Calculated properties

[DFT (PBE)] YH2Cl (No. 191) (remark: without LO-TO splitting): ω_max(Γ) = 1292 cm⁻¹
[DFT (r2SCAN)] Zn2PbPSb (No. 99): a = 4.091 angstrom, length of lattice vector c = 7.609 angstrom, mass density = 6.400 g/cm³, average distance from each atom to its closest neighbor = 2.703 angstrom, shortest P–X distance (X in the first shell) = 2.580 angstrom, longest P–neighbour distance in the first coordination sphere = 2.580 angstrom
[PET-MAD-S 1.6 (machine-learned potential)] InAlNSb (R3m), -0.75% uniaxial strain along [1-100]: ΔE vs. the undeformed cell = 0.215 meV per atom, uniaxial tensile stress (negative in compression) = -0.480 GPa
[DFT (LDA)] Sc2InN3 (C2/m), -1.6% biaxial strain in the (001) plane: volume = 11.2 Å^3/atom
[MS2] ZrHfO3Te, two-dimensional structure: theoretical E_g = 1.15 eV
[DFT (LDA)] ZrAl2MgO6 (No. 155): electron band mass = 0.65 m_e
[DFT (PBE)] SnGeO4 (P2/c), +1% biaxial strain in the (001) plane: ΔE vs. the undeformed cell = 2.063 meV per atom, avg. in-plane stress (+ = tension) = 3.224 GPa
[DFT (PBE)] gold (No. 229): average band velocity magnitude at E_F = 13.77 10⁵ m/s, elastic stiffness coefficient c11 = 136.2 GPa, elastic stiffness coefficient c12 = 146.6 GPa, elastic stiffness coefficient c44 = 59.96 GPa
[GFN1-xTB (tight binding)] tungsten trisulfide (No. 74), -1% equibiaxial strain in (010): volume = 19.1 Å^3/atom
[PET-OMat-S (machine-learned potential)] Cu3TeS3Cl (R3m), +4.5% shear strain between [1-100] and [11-20]: ΔE vs. the undeformed cell = 3.069 meV per atom, σ_shear = 1.015 GPa
[DFT (PBEsol)] LiInO (No. 123) (remark: doubtful): DOS within ~0.2 eV of E_F = 0.151 states/eV per atom
[SevenNet-l3i5 (machine-learned potential)] Ga2Zn2Ba (No. 129): E_form = -0.36 eV per atom
[DFT (r2SCAN)] Al5Ni (No. 12), +1.5% equibiaxial strain in (001): volume = 14.7 Å^3/atom
[PET-OMAD-S (machine-learned potential)] CuAu-ordered Ga2PAs (No. 115): volume = 21.4 Å^3/atom
[PBEsol+D3] ZnTe (F-43m) (remark: without LO-TO splitting): ω_max(Γ) = 191 cm⁻¹; vs experiment: highest zone-centre phonon 177 cm⁻¹ (zinc blende, single crystal, 300 K, off-resonance Raman)
[DFT (PBE)] ThCr2Si2-type Ni2KSe2, P = 4.5 GPa: DOS within ~0.2 eV of E_F = 1.055 states/eV per atom
[r2SCAN+rVV10] GaInS2 (No. 186): hole effective mass m_h* harmonically averaged over directions = 0.394 m_e
[PBE+rVV10L] Ni3Ru3Ta2 (No. 47): DOS within ~0.2 eV of E_F = 0.906 states/eV per atom
[HSE06@PBE] Ge3Br2I4 (No. 164), +1% equibiaxial strain in (0001): theoretical E_g = 1.86 eV
[DFT (PBE)] TiCaN2 (No. 187), in the SrTiN2 lattice (remark: doubtful): DOS within ~0.2 eV of E_F = 0.060 states/eV per atom
[DFT (PBEsol)] Mn2Cd3Te5 (No. 166), non-spin-polarized: a = 4.043 angstrom, length of lattice vector c = 48.85 angstrom, mass density = 7.820 g/cm³, average distance from each atom to its closest neighbor = 2.779 angstrom
[DFT (LDA)] Fe5Co4Pd (P4/mmm), -0.5% biaxial strain in the (001) plane: DOS within ~0.2 eV of E_F = 0.813 states/eV per atom, spin polarisation of the electronic states near the Fermi level = -64.13 %, largest local spin magnetic moment μ_spin = 2.777 μ_B
[DFT (PBE)] Nb2SrBa3O9 (No. 164), +3% equibiaxial strain in (0001): out-of-plane strain ε_⊥ for the (0001) orientation = -3.355 %
[SCAN] SnSi3O8 (No. 65): volume = 8.8 Å^3/atom